When AlGa$_2$InO$_6$ (P$\bar{3}$m1) (-0.75% equibiaxial strain in (10$\bar{1}$0)) is calculated with HSE06@PBE (remark: doubtful: the step to a band edge, which was taken from another method's bands, may not hold here), the calculated band gap E$_g$ is 3.6 eV.
We ran DFT (PBEsol) on Ba$_2$CaS$_6$W (I4/m) (+2% equibiaxial strain in (100)) and found that its atomic volume is 25 Å^3/atom.
We ran DFT (PBEsol) on Pb$_3$S$_4$Sn (Pm$\bar{3}$m) and found that its lowest q = 0 optical phonon frequency ν$_{opt}$ (minus sign if imaginary) is -84.56 1/cm.
We ran DFT-LDA on BrLiNV (P$\bar{6}$m2) (external pressure of 2 GPa) and found that its magnetization M is 0.1 μB per atom.
When dhcp aluminum is calculated with DFT (PBE) (remark: without LO-TO splitting), the top zone-centre optical mode is 314 1/cm.
We ran rev-vdW-DF2 on MoNb (I4$_1$/amd) and found that its average DOS within approximately ±0.4 eV of the Fermi level is 0.649 states/eV per atom.
When GeSiTiZr (Pm) (external pressure of 12 GPa) is calculated with MACE-MPA-0 (machine-learned potential), the atomic volume is 16 Å^3/atom.
When AlN$_2$O$_8$Sc (C2) is calculated with SevenNet-l3i5 (machine-learned potential) (remark: without LO-TO splitting), the top zone-centre optical mode is 1050 1/cm.
When alpha-PbF2 (Pnma) (+1% biaxial strain in the (010) plane) is calculated with r2SCAN meta-GGA (remark: without LO-TO splitting), the top zone-centre optical mode is 356 1/cm. Measurements on unstrained PbF2 (Fm-3m) find a highest zone-centre phonon of 257 cm⁻¹ (300 K, Raman scattering).
We ran r2SCAN meta-GGA on BBr$_3$Ca$_3$N$_2$ (R32) (+2% equibiaxial strain in (0001)) and found that its strain along the (0001) plane normal is -1.444 %.
When In2AlAs3 (I-4m2) is calculated with rev-vdW-DF2, the atomic volume is 27 Å^3/atom.
We ran rSCAN on InCuSnBi (P3m1) and found that its average DOS within approximately ±0.2 eV of the Fermi level is 0.491 states/eV per atom and its Fermi velocity averaged over the Fermi surface is 8.643 10⁵ m/s.
When molybdenum sulfide selenide (P$\bar{3}$m1) (under uniaxial strain of -0.5% in the [11$\bar{2}$0] direction) is calculated with r2SCAN+D3(BJ), the atomic volume is 19 Å^3/atom.
We ran DFT (PBE) on Pt3Cd3Ga2 (Pm) and found that its formation enthalpy is -0.3 eV atom⁻¹.
We ran PET-MAD-S 1.6+D3(BJ) (machine-learned potential) on Br$_4$LaLi (R$\bar{3}$m) and found that its atomic volume is 28 Å^3/atom.
We ran MACE-MPA-0 (machine-learned potential) on C$_2$Ge$_2$PbSi$_3$ (Cm) and found that its atomic volume is 18 Å^3/atom.